Relaxed structures from a DFT study of interstitial Ni in Y2O3 (Ia-3)

They can include metastable forms and reference structures, such as a clean host or a free molecule. Learned potentials proposed many of the starting structures, and made any amorphous part.

A periodic cell (NiO48Y32, charge -2, net moment 2 μB), relaxed in HSE06:
81
Lattice="0 0 -10.6087 0 10.6087 0 10.6087 0 0" pbc="T T T"
Y 5.266 0.024 -10.577
Y 2.655 8.274 -10.585
Y 8.045 2.389 -10.485
Y 10.507 5.224 -10.534
O 3.782 1.393 -9.551
O 6.67 3.928 -9.612
O 1.466 6.662 -9.547
O 9.098 9.215 -9.543
O 6.335 6.796 -9.254
O 9.614 1.368 -9.195
O 1.105 3.801 -9.224
O 4.255 9.13 -9.214
O 6.677 1.069 -9.104
O 3.906 4.281 -9.125
O 9.199 6.425 -9.107
O 1.381 9.527 -9.109
Y 5.282 2.669 -8.315
Y 10.594 7.961 -8.296
Y 2.95 0.01 -7.961
Y 7.653 5.223 -8.029
Y 2.295 5.31 -7.962
Y 8.303 10.605 -7.964
Y 10.501 2.731 -7.68
Y 5.308 7.939 -7.627
O 1.358 1.09 -6.833
O 3.92 6.352 -6.802
O 6.66 9.549 -6.806
O 4.237 1.485 -6.712
O 6.334 3.801 -6.692
O 9.197 4.317 -6.684
O 1.04 6.816 -6.678
O 9.545 9.135 -6.712
O 9.082 1.41 -6.391
O 1.464 3.96 -6.365
O 6.793 6.672 -6.371
O 3.782 9.226 -6.373
Y 5.255 0.007 -5.351
Y 2.637 2.341 -5.353
Y 10.589 0.086 -5.311
Y 7.97 2.977 -5.258
Y 5.316 5.313 -5.327
Y 10.595 5.328 -5.291
Y 2.627 7.627 -5.302
Y 7.956 8.289 -5.34
O 6.658 1.411 -4.314
O 3.796 3.95 -4.282
O 9.098 6.686 -4.258
O 1.497 9.252 -4.272
O 1.159 1.579 -3.959
O 9.264 9.442 -3.974
O 9.57 3.874 -3.923
O 4.243 6.799 -3.935
O 6.298 9.118 -3.94
O 3.919 1.04 -3.833
O 6.661 4.267 -3.818
O 1.379 6.362 -3.811
Y 5.252 2.68 -3.018
Y 10.588 7.955 -2.941
Y 2.297 0.008 -2.661
Ni 9.658 0.018 -2.657
Y 2.961 5.31 -2.655
Y 8.286 5.321 -2.661
Y 7.31 0.035 -2.64
Y 10.587 2.671 -2.359
Y 5.258 7.953 -2.299
O 1.357 4.27 -1.478
O 6.656 6.37 -1.512
O 3.929 9.589 -1.489
O 6.275 1.524 -1.369
O 4.222 3.836 -1.399
O 9.551 6.746 -1.365
O 1.178 9.029 -1.367
O 9.261 1.192 -1.324
O 1.503 1.366 -1.053
O 9.073 3.945 -1.119
O 3.791 6.686 -1.061
O 6.669 9.223 -0.996
Y 2.623 3.001 -0.018
Y 5.283 5.317 -0.01
Y 7.965 7.658 -0.044
Y 10.594 10.535 -0.022

A periodic cell (NiO48Y32, charge -3, net moment 1 μB), relaxed in HSE06 with forces of up to 0.13 eV/Å left:
81
Lattice="0 0 -10.6087 0 10.6087 0 10.6087 0 0" pbc="T T T"
Y 5.268 0.043 -10.558
Y 2.653 8.264 -10.582
Y 8.029 2.392 -10.464
Y 10.515 5.218 -10.516
O 6.654 3.934 -9.602
O 3.77 1.409 -9.549
O 1.481 6.646 -9.539
O 9.102 9.215 -9.54
O 6.347 6.807 -9.269
O 9.606 1.364 -9.192
O 1.111 3.783 -9.211
O 3.892 4.341 -9.245
O 4.253 9.136 -9.218
O 6.666 1.071 -9.087
O 9.205 6.43 -9.108
O 1.383 9.519 -9.11
Y 5.191 2.748 -8.252
Y 0.003 7.943 -8.293
Y 2.961 0.007 -7.958
Y 7.66 5.22 -8.031
Y 8.299 10.607 -7.961
Y 2.354 5.221 -7.893
Y 10.494 2.738 -7.669
Y 5.317 7.943 -7.633
O 1.367 1.091 -6.847
O 3.908 6.436 -6.824
O 6.673 9.536 -6.797
O 4.283 1.383 -6.719
O 6.423 3.774 -6.7
O 9.19 4.33 -6.68
O 1.041 6.803 -6.667
O 9.556 9.126 -6.712
O 9.089 1.406 -6.384
O 6.781 6.655 -6.386
O 3.784 9.224 -6.362
O 1.354 3.945 -6.318
Y 2.698 2.396 -5.433
Y 5.227 5.224 -5.418
Y 10.606 0.102 -5.307
Y 7.968 2.977 -5.257
Y 10.58 5.334 -5.284
Y 2.627 7.631 -5.305
Y 7.954 8.275 -5.342
Y 5.265 10.599 -5.341
O 6.676 1.398 -4.299
O 1.497 9.262 -4.273
O 3.772 3.939 -4.204
O 9.084 6.692 -4.241
O 1.181 1.605 -3.978
O 9.268 9.451 -3.983
O 9.556 3.875 -3.912
O 4.228 6.789 -3.949
O 6.315 9.104 -3.93
O 3.934 1.036 -3.837
O 6.645 4.256 -3.832
O 1.366 6.373 -3.799
Y 5.253 2.679 -3.014
Y 10.582 7.961 -2.933
Y 2.301 0.026 -2.675
Ni 9.663 0.018 -2.656
Y 2.957 5.316 -2.654
Y 8.271 5.314 -2.664
Y 7.32 0.028 -2.626
Y 10.591 2.668 -2.368
Y 5.252 7.951 -2.312
O 1.349 4.271 -1.474
O 6.664 6.388 -1.531
O 3.93 9.6 -1.496
O 6.284 1.528 -1.357
O 4.231 3.837 -1.407
O 9.559 6.737 -1.361
O 1.178 9.033 -1.367
O 9.258 1.194 -1.322
O 1.5 1.369 -1.062
O 9.063 3.945 -1.113
O 3.797 6.697 -1.074
O 6.661 9.229 -0.986
Y 7.974 7.667 -0.05
Y 2.627 3.015 -0.023
Y 5.294 5.323 -0.033
Y 10.595 10.537 -0.018

A periodic cell (NiO48Y32, charge -4, net moment 4 μB), relaxed in HSE06 with forces of up to 0.23 eV/Å left:
81
Lattice="0 0 -10.6087 0 10.6087 0 10.6087 0 0" pbc="T T T"
Y 5.243 5.302 -10.601
Y 10.57 5.321 -10.593
Y 7.941 7.596 -10.6
Y 10.597 0.094 -10.544
Y 2.589 2.964 -10.55
O 3.899 1.393 -9.616
O 6.758 3.941 -9.569
O 1.482 6.679 -9.575
O 9.06 9.232 -9.629
O 9.362 1.684 -9.288
O 4.311 9.098 -9.255
O 1.461 9.461 -9.275
O 0.999 3.867 -9.219
O 6.318 6.785 -9.226
O 6.653 1.025 -9.132
O 3.899 4.241 -9.099
O 9.2 6.36 -9.115
Y 5.324 2.656 -8.303
Y 10.602 8.019 -8.233
Ni 0.788 0.007 -7.958
Y 3.171 0.026 -7.955
Y 2.289 5.317 -7.957
Y 7.622 5.298 -7.954
Y 8.348 10.592 -7.951
Y 0.005 2.593 -7.661
Y 5.321 7.962 -7.604
O 9.229 4.248 -6.785
O 3.929 6.375 -6.802
O 6.636 9.586 -6.778
O 4.302 1.537 -6.676
O 6.362 3.84 -6.684
O 1.039 6.745 -6.682
O 1.444 1.146 -6.61
O 9.334 8.897 -6.62
O 1.513 3.929 -6.431
O 6.793 6.679 -6.434
O 9.046 1.365 -6.294
O 3.872 9.229 -6.317
Y 10.576 10.503 -5.385
Y 5.3 0.039 -5.299
Y 7.948 2.997 -5.311
Y 2.607 7.65 -5.348
Y 2.541 2.388 -5.175
Y 0.074 5.213 -5.239
Y 5.372 5.392 -5.223
Y 7.846 8.204 -5.192
O 3.924 3.947 -4.29
O 9.217 6.651 -4.287
O 6.777 1.394 -4.247
O 1.468 9.207 -4.245
O 0.936 1.357 -3.892
O 9.469 3.814 -3.921
O 4.15 6.808 -3.939
O 6.258 9.236 -3.895
O 3.875 1.072 -3.801
O 6.674 4.19 -3.784
O 1.377 6.412 -3.798
O 9.176 9.516 -3.792
Y 5.277 2.649 -3.002
Y 10.589 7.96 -3.001
Y 7.612 0.007 -2.657
Y 2.911 5.215 -2.722
Y 8.224 5.388 -2.724
Y 2.256 10.597 -2.657
Y 0.049 2.729 -2.375
Y 5.353 7.863 -2.38
O 9.211 1.097 -1.522
O 3.923 9.539 -1.52
O 6.315 1.462 -1.408
O 4.223 3.777 -1.367
O 1.365 4.31 -1.371
O 6.657 6.282 -1.382
O 9.531 6.819 -1.385
O 1.028 9.131 -1.403
O 1.485 1.408 -1.082
O 9.088 3.981 -1.075
O 3.797 6.646 -1.076
O 6.796 9.197 -1.075
Y 7.916 2.364 -0.067
Y 2.646 8.286 -0.057
Y 5.321 10.586 -0.037

A periodic cell (NiO48Y32, charge +3, net moment 3 μB), relaxed in HSE06 with forces of up to 0.12 eV/Å left:
81
Lattice="0 0 -10.6087 0 10.6087 0 10.6087 0 0" pbc="T T T"
Y 2.623 2.989 -10.604
Y 7.911 7.605 -10.607
O 3.835 1.389 -9.566
O 6.773 3.925 -9.574
O 1.474 6.719 -9.555
O 9.105 9.237 -9.488
O 6.694 1.097 -9.154
O 0.996 3.852 -9.225
O 6.317 6.793 -9.219
O 4.243 9.133 -9.225
O 9.859 1.248 -9.068
O 3.891 4.262 -9.118
O 9.188 6.302 -9.136
O 1.3 9.656 -9.003
Y 5.279 2.706 -8.309
Y 10.569 7.769 -8.333
Y 8.077 0.005 -7.952
Y 2.315 5.315 -7.951
Y 7.553 5.313 -7.95
Ni 0.132 0.013 -7.944
Y 3.155 0.006 -7.95
Y 10.569 2.858 -7.567
Y 5.277 7.918 -7.595
O 1.305 0.971 -6.891
O 9.188 4.323 -6.763
O 3.893 6.362 -6.779
O 9.855 9.375 -6.83
O 4.242 1.492 -6.677
O 6.317 3.83 -6.682
O 0.994 6.774 -6.675
O 6.692 9.526 -6.747
O 9.113 1.384 -6.417
O 1.476 3.907 -6.346
O 6.772 6.701 -6.327
O 3.836 9.233 -6.333
Y 5.28 0.004 -5.255
Y 2.69 2.351 -5.271
Y 7.911 3.019 -5.293
Y 5.276 5.319 -5.287
Y 10.592 5.318 -5.251
Y 2.62 7.636 -5.298
Y 7.882 8.28 -5.231
Y 10.544 0.093 -5.077
O 6.787 1.375 -4.261
O 3.791 3.93 -4.256
O 9.099 6.703 -4.254
O 1.448 9.277 -4.234
O 1.074 1.552 -3.923
O 9.537 3.811 -3.918
O 4.226 6.808 -3.918
O 6.342 9.102 -3.912
O 3.925 1.06 -3.805
O 6.663 4.27 -3.813
O 1.362 6.367 -3.805
O 9.189 9.56 -3.807
Y 5.287 2.685 -2.993
Y 10.602 7.928 -2.991
Y 2.34 0.009 -2.644
Y 7.56 0.007 -2.645
Y 2.977 5.31 -2.645
Y 8.27 5.311 -2.646
Y 10.601 2.695 -2.3
Y 5.287 7.938 -2.301
O 9.188 1.063 -1.481
O 1.36 4.257 -1.486
O 6.662 6.353 -1.478
O 3.925 9.564 -1.487
O 6.341 1.522 -1.382
O 4.227 3.815 -1.376
O 9.536 6.812 -1.374
O 1.074 9.071 -1.367
O 1.448 1.348 -1.054
O 9.1 3.921 -1.037
O 3.791 6.694 -1.037
O 6.785 9.247 -1.033
Y 10.543 10.53 -0.21
Y 7.878 2.345 -0.063
Y 5.28 0.013 -0.038
Y 5.273 5.303 -0.004
Y 10.591 5.308 -0.039
Y 2.691 8.271 -0.02

A periodic cell (NiO48Y32, charge +3, net moment 1 μB), relaxed in DD-RSH-CAM:
81
Lattice="0 0 -10.6087 0 10.6087 0 10.6087 0 0" pbc="T T T"
O 3.822 1.387 -9.562
O 6.766 3.92 -9.601
O 1.462 6.688 -9.542
O 8.825 9.1 -9.294
O 9.562 1.462 -9.235
O 1.049 3.823 -9.228
O 6.441 6.889 -9.231
O 4.194 9.117 -9.246
O 6.675 1.087 -9.107
O 3.921 4.274 -9.137
O 1.347 9.606 -9.142
O 9.1 6.619 -8.829
Y 5.271 2.654 -8.313
Y 0.177 7.991 -8.227
Y 2.996 0.029 -7.965
Y 7.623 5.123 -7.977
Ni 7.956 7.955 -7.956
Y 8.29 0.179 -7.934
Y 2.308 5.273 -7.947
Y 5.127 7.92 -7.684
Y 0.032 2.648 -7.599
O 6.812 9.292 -7.083
O 1.383 1.028 -6.774
O 9.238 4.215 -6.804
O 3.957 6.305 -6.769
O 4.254 1.479 -6.684
O 6.35 3.84 -6.677
O 1.109 6.794 -6.666
O 9.471 9.022 -6.681
O 7.087 6.81 -6.618
O 3.842 9.223 -6.369
O 9.146 1.382 -6.311
O 1.481 3.915 -6.35
Y 5.228 0.032 -5.253
Y 2.631 2.301 -5.303
Y 7.965 2.995 -5.278
Y 5.245 5.221 -5.26
Y 0.002 5.306 -5.303
Y 2.669 7.598 -5.268
Y 0.017 10.605 -5.278
Y 8.004 8.302 -5.135
O 6.767 1.372 -4.283
O 3.833 3.911 -4.262
O 9.12 6.68 -4.205
O 1.497 9.213 -4.246
O 6.332 9.143 -3.966
O 1.043 1.466 -3.92
O 9.559 3.826 -3.918
O 4.279 6.761 -3.929
O 3.922 1.035 -3.836
O 6.685 4.247 -3.819
O 1.391 6.346 -3.813
O 9.245 9.555 -3.786
Y 5.305 2.647 -2.981
Y 0.033 7.946 -2.974
Y 2.302 0 -2.657
Y 7.606 0.029 -2.657
Y 3.002 5.302 -2.646
Y 8.306 5.273 -2.646
Y 10.607 2.655 -2.322
Y 5.27 7.965 -2.329
O 9.227 1.055 -1.484
O 1.382 4.267 -1.468
O 6.667 6.356 -1.517
O 3.913 9.565 -1.49
O 6.353 1.476 -1.385
O 4.26 3.836 -1.384
O 1.024 9.15 -1.374
O 9.58 6.768 -1.337
O 3.806 6.698 -1.057
O 6.792 9.231 -1.098
O 1.471 1.391 -1.041
O 9.145 3.93 -1.02
Y 7.908 7.609 -0.168
Y 0.059 0.081 -0.043
Y 7.947 2.307 -0.025
Y 2.673 3.001 -0.001
Y 0.076 5.271 -0.05
Y 5.287 5.306 -0.025
Y 2.635 8.312 -0.035
Y 5.301 10.605 -0.001

A periodic cell (NiO48Y32, charge +2, net moment 2 μB), relaxed in DD-RSH-CAM:
81
Lattice="0 0 -10.6087 0 10.6087 0 10.6087 0 0" pbc="T T T"
O 3.86 1.36 -9.61
O 6.81 3.911 -9.588
O 9.135 9.228 -9.573
O 1.671 6.733 -9.428
O 1.077 3.807 -9.25
O 6.416 6.789 -9.258
O 6.702 1.02 -9.159
O 9.576 1.479 -9.235
O 9.266 6.32 -9.165
O 4.121 8.952 -9.197
O 3.954 4.21 -9.142
O 1.449 9.409 -8.979
Y 5.355 2.643 -8.337
Y 10.482 7.948 -8.303
Y 8.315 0.022 -7.964
Y 2.998 0.146 -7.981
Y 2.346 5.155 -7.973
Y 7.64 5.277 -7.99
Ni 2.675 7.956 -7.979
Y 5.473 7.959 -7.651
Y 10.599 2.657 -7.619
O 3.894 6.503 -6.976
O 1.391 1.09 -6.812
O 9.253 4.279 -6.796
O 1.218 6.95 -6.753
O 6.688 9.588 -6.789
O 4.268 1.494 -6.705
O 6.378 3.821 -6.719
O 9.538 9.12 -6.696
O 3.677 9.178 -6.523
O 9.146 1.389 -6.366
O 6.82 6.681 -6.381
O 1.485 3.939 -6.344
Y 5.317 0.025 -5.313
Y 2.66 2.312 -5.3
Y 7.979 3.005 -5.322
Y 0.009 5.309 -5.301
Y 5.353 5.29 -5.329
Y 7.971 8.313 -5.296
Y 0.02 10.607 -5.323
Y 2.678 7.629 -5.178
O 6.785 1.379 -4.292
O 3.853 3.926 -4.303
O 9.148 6.696 -4.271
O 1.508 9.235 -4.234
O 4.306 6.767 -3.962
O 1.062 1.482 -3.933
O 9.596 3.842 -3.944
O 6.706 4.27 -3.865
O 6.348 9.136 -3.95
O 3.93 1.052 -3.843
O 1.4 6.358 -3.831
O 9.237 9.565 -3.841
Y 5.329 2.652 -3.029
Y 10.605 7.968 -3.011
Y 2.313 0.027 -2.666
Y 7.623 0.002 -2.676
Y 3.031 5.273 -2.68
Y 8.331 5.298 -2.671
Y 0.016 2.647 -2.318
Y 5.35 7.941 -2.336
O 9.248 1.031 -1.481
O 1.414 4.248 -1.503
O 6.717 6.344 -1.505
O 3.946 9.55 -1.515
O 6.357 1.457 -1.402
O 4.283 3.817 -1.413
O 9.607 6.773 -1.397
O 1.039 9.142 -1.384
O 9.17 3.921 -1.053
O 3.838 6.674 -1.113
O 6.806 9.213 -1.075
O 1.492 1.375 -1.044
Y 2.667 8.28 -0.169
Y 10.604 0.01 -0.015
Y 7.975 2.295 -0.024
Y 2.686 2.988 -0.046
Y 0.026 5.275 -0.033
Y 5.325 5.301 -0.022
Y 7.985 7.596 -0.049
Y 5.338 10.603 -0.049

A periodic cell (NiO48Y32, charge +1, net moment 1 μB), relaxed in DD-RSH-CAM with forces of up to 0.13 eV/Å left:
81
Lattice="0 0 -10.6087 0 10.6087 0 10.6087 0 0" pbc="T T T"
Y 2.636 3.01 -10.607
Y 2.647 8.301 -10.604
O 3.824 1.399 -9.568
O 6.766 3.929 -9.569
O 1.456 6.687 -9.572
O 9.085 9.216 -9.567
O 9.533 1.495 -9.229
O 1.028 3.842 -9.231
O 6.324 6.792 -9.223
O 4.248 9.141 -9.224
O 6.653 1.065 -9.137
O 3.902 4.268 -9.127
O 9.188 6.311 -9.15
O 1.349 9.566 -9.069
Y 5.292 2.683 -8.314
Y 10.561 7.828 -8.345
Y 3.108 0.021 -7.954
Y 8.213 0.019 -7.984
Y 2.298 5.31 -7.952
Y 7.568 5.307 -7.957
Y 10.573 2.738 -7.617
Y 5.29 7.951 -7.598
Ni 0.326 10.389 -7.621
O 1.418 1.141 -6.843
O 9.198 4.282 -6.781
O 3.898 6.369 -6.782
O 6.678 9.565 -6.779
O 4.273 1.492 -6.683
O 6.332 3.836 -6.689
O 1.011 6.779 -6.696
O 9.597 9.184 -6.739
O 9.154 1.371 -6.354
O 1.466 3.943 -6.346
O 6.774 6.706 -6.346
O 3.828 9.239 -6.338
Y 5.298 0.007 -5.282
Y 2.66 2.33 -5.304
Y 7.934 3.014 -5.304
Y 5.283 5.321 -5.3
Y 10.591 5.315 -5.289
Y 2.619 7.633 -5.314
Y 7.936 8.315 -5.303
Y 10.539 0.059 -5.068
O 6.785 1.387 -4.255
O 3.807 3.934 -4.262
O 9.108 6.706 -4.255
O 1.451 9.261 -4.219
O 1.048 1.521 -3.898
O 9.542 3.822 -3.921
O 4.225 6.805 -3.926
O 6.348 9.121 -3.924
O 3.913 1.061 -3.813
O 6.672 4.266 -3.831
O 1.366 6.371 -3.82
O 9.195 9.558 -3.786
Y 5.291 2.671 -3.001
Y 10.6 7.939 -2.977
Y 2.986 5.316 -2.655
Y 8.28 5.312 -2.659
Y 2.313 0.017 -2.62
Y 7.562 0.007 -2.633
Y 10.592 2.682 -2.286
Y 5.282 7.956 -2.307
O 9.207 1.048 -1.501
O 1.367 4.264 -1.488
O 6.659 6.356 -1.493
O 3.903 9.566 -1.477
O 6.333 1.494 -1.386
O 4.237 3.833 -1.387
O 9.539 6.789 -1.384
O 1.039 9.127 -1.354
O 9.104 3.925 -1.056
O 1.456 1.385 -1.032
O 3.793 6.703 -1.043
O 6.757 9.23 -1.049
Y 5.289 0.014 -0.017
Y 10.551 0.002 -0.042
Y 7.932 2.321 -0.006
Y 5.281 5.313 -0.004
Y 10.588 5.293 -0.026
Y 7.918 7.604 -0.011

A periodic cell (NiO48Y32, charge -1, net moment 1 μB), relaxed in DD-RSH-CAM:
81
Lattice="0 0 -10.6087 0 10.6087 0 10.6087 0 0" pbc="T T T"
Y 2.594 2.95 -10.554
Y 7.949 7.609 -10.601
O 3.92 1.395 -9.609
O 6.761 3.935 -9.566
O 1.476 6.662 -9.571
O 9.088 9.239 -9.559
O 1.318 9.41 -9.297
O 9.396 1.565 -9.249
O 1.004 3.878 -9.225
O 6.334 6.781 -9.227
O 4.281 9.113 -9.236
O 6.648 1.038 -9.133
O 3.9 4.251 -9.12
O 9.196 6.335 -9.133
Y 5.314 2.674 -8.326
Y 10.588 7.941 -8.261
Ni 0.902 0.003 -7.959
Y 3.272 -0.001 -7.958
Y 2.28 5.304 -7.957
Y 7.592 5.307 -7.957
Y 8.265 10.607 -7.958
Y 10.589 2.669 -7.653
Y 5.317 7.936 -7.589
O 9.194 4.272 -6.783
O 3.9 6.359 -6.796
O 6.646 9.574 -6.78
O 4.283 1.494 -6.679
O 6.337 3.826 -6.688
O 1.006 6.733 -6.69
O 9.396 9.045 -6.665
O 1.314 1.202 -6.617
O 9.084 1.37 -6.358
O 1.473 3.949 -6.342
O 6.76 6.673 -6.346
O 3.919 9.213 -6.307
Y 2.595 7.66 -5.357
Y 5.32 0 -5.263
Y 2.619 2.321 -5.274
Y 7.951 3 -5.311
Y 5.269 5.307 -5.302
Y 10.591 5.298 -5.304
Y 7.919 8.282 -5.285
Y 10.59 10.551 -5.305
O 6.789 1.392 -4.242
O 3.803 3.933 -4.242
O 9.098 6.671 -4.245
O 1.464 9.22 -4.217
O 1.037 1.481 -3.889
O 9.539 3.817 -3.924
O 4.234 6.799 -3.934
O 6.334 9.134 -3.901
O 3.916 1.064 -3.811
O 6.663 4.265 -3.822
O 1.365 6.351 -3.826
O 9.202 9.528 -3.797
Y 5.289 2.662 -2.994
Y 10.596 7.95 -2.992
Y 7.612 0.002 -2.654
Y 2.978 5.306 -2.651
Y 8.284 5.303 -2.652
Y 2.282 10.607 -2.655
Y 10.592 2.658 -2.314
Y 5.285 7.948 -2.312
O 9.203 1.078 -1.507
O 1.366 4.255 -1.482
O 6.664 6.347 -1.485
O 3.917 9.548 -1.493
O 6.332 1.473 -1.405
O 4.232 3.808 -1.373
O 9.536 6.794 -1.382
O 1.034 9.131 -1.417
O 1.467 1.391 -1.092
O 9.1 3.939 -1.058
O 3.806 6.676 -1.062
O 6.792 9.217 -1.066
Y 10.593 0.062 -0.001
Y 7.918 2.327 -0.023
Y 5.271 5.299 -0.007
Y 10.595 5.315 -0.005
Y 2.618 8.287 -0.037
Y 5.323 10.607 -0.04

A periodic cell (NiO48Y32, charge -2), relaxed in DD-RSH-CAM with forces of up to 0.14 eV/Å left:
81
Lattice="0 0 -10.6087 0 10.6087 0 10.6087 0 0" pbc="T T T"
Y 5.268 0.028 -10.571
Y 2.655 8.277 -10.586
Y 8.047 2.389 -10.476
Y 10.505 5.223 -10.535
O 3.785 1.396 -9.551
O 6.661 3.931 -9.607
O 1.46 6.665 -9.542
O 9.107 9.213 -9.538
O 6.34 6.793 -9.254
O 9.613 1.357 -9.186
O 1.107 3.804 -9.223
O 4.253 9.138 -9.209
O 6.681 1.077 -9.102
O 3.902 4.283 -9.133
O 9.197 6.429 -9.117
O 1.383 9.525 -9.113
Y 5.276 2.672 -8.32
Y 10.59 7.96 -8.299
Y 2.955 0.011 -7.964
Y 7.65 5.228 -8.028
Y 2.291 5.308 -7.961
Y 8.305 10.597 -7.965
Y 10.502 2.73 -7.673
Y 5.312 7.935 -7.624
O 1.361 1.083 -6.826
O 3.917 6.354 -6.797
O 6.658 9.547 -6.797
O 4.237 1.474 -6.716
O 6.344 3.796 -6.699
O 9.191 4.312 -6.675
O 1.044 6.814 -6.679
O 9.546 9.143 -6.718
O 9.081 1.414 -6.404
O 1.455 3.959 -6.368
O 6.782 6.673 -6.369
O 3.786 9.22 -6.377
Y 2.634 2.338 -5.359
Y 5.249 0.005 -5.348
Y 10.585 0.091 -5.317
Y 5.318 5.303 -5.336
Y 10.591 5.33 -5.292
Y 2.631 7.62 -5.298
Y 7.958 8.291 -5.347
Y 7.981 2.974 -5.242
O 6.645 1.409 -4.308
O 3.8 3.945 -4.279
O 9.102 6.688 -4.252
O 1.489 9.251 -4.27
O 1.17 1.576 -3.957
O 9.265 9.425 -3.998
O 9.576 3.888 -3.914
O 4.246 6.787 -3.933
O 6.299 9.129 -3.929
O 3.913 1.044 -3.839
O 6.666 4.262 -3.824
O 1.382 6.363 -3.816
Y 5.249 2.684 -3.026
Y 10.59 7.953 -2.945
Y 2.296 0.005 -2.661
Ni 9.657 0.018 -2.655
Y 2.966 5.312 -2.656
Y 8.29 5.318 -2.66
Y 7.295 0.037 -2.636
Y 10.587 2.674 -2.353
Y 5.251 7.953 -2.293
O 1.362 4.267 -1.473
O 6.661 6.378 -1.511
O 3.926 9.591 -1.48
O 6.264 1.51 -1.384
O 4.22 3.845 -1.405
O 9.554 6.732 -1.371
O 1.187 9.032 -1.37
O 9.26 1.212 -1.298
O 1.5 1.37 -1.06
O 9.079 3.943 -1.121
O 3.796 6.69 -1.064
O 6.654 9.224 -1.001
Y 7.974 7.665 -0.054
Y 2.626 3.008 -0.018
Y 5.285 5.322 -0.011
Y 10.596 10.538 -0.015

A periodic cell (NiO48Y32, charge -3, net moment 1 μB), relaxed in DD-RSH-CAM:
81
Lattice="0 0 -10.6087 0 10.6087 0 10.6087 0 0" pbc="T T T"
Y 5.268 0.044 -10.555
Y 2.651 8.271 -10.584
Y 8.024 2.39 -10.462
Y 10.519 5.223 -10.522
O 6.649 3.939 -9.592
O 3.77 1.409 -9.545
O 1.472 6.657 -9.543
O 9.114 9.211 -9.531
O 3.888 4.336 -9.25
O 6.351 6.807 -9.267
O 9.602 1.357 -9.186
O 1.117 3.788 -9.213
O 4.251 9.143 -9.215
O 6.673 1.068 -9.094
O 9.207 6.432 -9.119
O 1.382 9.519 -9.118
Y 5.193 2.746 -8.258
Y 0.005 7.939 -8.293
Y 2.964 0 -7.956
Y 7.659 5.227 -8.024
Y 8.302 10.602 -7.961
Y 2.351 5.23 -7.9
Y 10.496 2.738 -7.67
Y 5.316 7.939 -7.626
O 1.374 1.089 -6.843
O 3.908 6.436 -6.812
O 6.672 9.535 -6.787
O 4.275 1.378 -6.722
O 6.429 3.775 -6.703
O 9.19 4.324 -6.676
O 1.045 6.798 -6.665
O 9.551 9.132 -6.719
O 9.097 1.408 -6.399
O 6.769 6.66 -6.386
O 3.789 9.221 -6.363
O 1.352 3.944 -6.329
Y 2.688 2.386 -5.425
Y 5.236 5.224 -5.416
Y 0 0.1 -5.32
Y 10.578 5.331 -5.289
Y 2.629 7.631 -5.302
Y 7.955 8.275 -5.345
Y 5.257 10.6 -5.341
Y 7.978 2.974 -5.248
O 6.659 1.397 -4.295
O 1.49 9.264 -4.26
O 3.778 3.938 -4.206
O 9.09 6.689 -4.239
O 1.186 1.597 -3.972
O 9.271 9.429 -4.004
O 9.561 3.892 -3.905
O 4.224 6.784 -3.943
O 6.314 9.117 -3.921
O 3.935 1.041 -3.844
O 6.65 4.245 -3.835
O 1.371 6.37 -3.807
Y 5.247 2.683 -3.021
Y 10.585 7.95 -2.941
Y 2.314 0.029 -2.677
Ni 9.662 0.015 -2.654
Y 2.964 5.315 -2.655
Y 8.274 5.313 -2.663
Y 7.292 0.034 -2.626
Y 10.588 2.676 -2.363
Y 5.25 7.952 -2.306
O 1.356 4.27 -1.47
O 6.667 6.393 -1.524
O 3.929 9.597 -1.485
O 6.267 1.511 -1.373
O 4.231 3.847 -1.412
O 9.558 6.726 -1.369
O 1.185 9.041 -1.371
O 9.254 1.21 -1.296
O 1.49 1.366 -1.072
O 9.069 3.947 -1.113
O 3.803 6.702 -1.075
O 6.65 9.232 -0.995
Y 7.982 7.672 -0.056
Y 2.629 3.018 -0.03
Y 5.293 5.324 -0.026
Y 10.592 10.542 -0.005

A periodic cell (NiO48Y32, charge -4, net moment 4 μB), relaxed in DD-RSH-CAM with forces of up to 0.12 eV/Å left:
81
Lattice="0 0 -10.6087 0 10.6087 0 10.6087 0 0" pbc="T T T"
Y 10.606 0.078 -10.605
Y 5.244 5.284 -10.605
Y 10.576 5.329 -10.595
Y 7.94 7.587 -10.592
Y 2.571 2.949 -10.522
O 3.937 1.392 -9.617
O 6.762 3.929 -9.563
O 1.482 6.681 -9.575
O 9.086 9.228 -9.616
O 9.399 1.646 -9.277
O 1.472 9.447 -9.337
O 0.986 3.907 -9.203
O 6.31 6.778 -9.221
O 4.305 9.128 -9.24
O 6.679 1.025 -9.141
O 3.893 4.233 -9.1
O 9.187 6.354 -9.127
Y 5.333 2.655 -8.31
Y 10.599 8.01 -8.232
Ni 0.743 0.022 -7.963
Y 3.17 0.043 -7.967
Y 2.288 5.331 -7.958
Y 7.61 5.307 -7.951
Y 8.344 10.569 -7.944
Y 0.009 2.645 -7.647
Y 5.314 7.967 -7.601
O 9.222 4.253 -6.777
O 3.92 6.39 -6.794
O 6.622 9.588 -6.773
O 4.311 1.505 -6.71
O 6.368 3.841 -6.686
O 1.044 6.755 -6.683
O 1.443 1.217 -6.578
O 9.28 8.848 -6.62
O 1.502 3.956 -6.424
O 6.773 6.679 -6.432
O 9.063 1.361 -6.312
O 3.865 9.237 -6.329
Y 10.567 10.51 -5.367
Y 5.293 0.039 -5.299
Y 7.947 3 -5.31
Y 2.609 7.649 -5.343
Y 2.535 2.401 -5.162
Y 0.067 5.231 -5.237
Y 5.365 5.391 -5.221
Y 7.834 8.198 -5.188
O 6.777 1.394 -4.252
O 3.933 3.954 -4.273
O 9.215 6.648 -4.27
O 1.455 9.206 -4.253
O 0.94 1.355 -3.88
O 9.471 3.813 -3.923
O 4.147 6.806 -3.935
O 6.247 9.241 -3.887
O 3.871 1.086 -3.81
O 6.68 4.186 -3.792
O 1.378 6.413 -3.8
O 9.165 9.509 -3.788
Y 5.283 2.65 -3.002
Y 10.586 7.96 -3.011
Y 7.601 0.004 -2.663
Y 2.919 5.215 -2.711
Y 8.228 5.378 -2.717
Y 2.26 10.593 -2.672
Y 0.052 2.728 -2.368
Y 5.351 7.857 -2.372
O 9.213 1.08 -1.513
O 3.925 9.54 -1.515
O 6.332 1.458 -1.408
O 4.223 3.774 -1.372
O 1.372 4.299 -1.359
O 6.664 6.279 -1.372
O 9.526 6.821 -1.387
O 1.032 9.139 -1.425
O 1.489 1.405 -1.109
O 9.099 3.968 -1.074
O 3.816 6.638 -1.076
O 6.802 9.187 -1.078
Y 7.937 2.347 -0.056
Y 2.655 8.286 -0.073
Y 5.333 10.583 -0.038
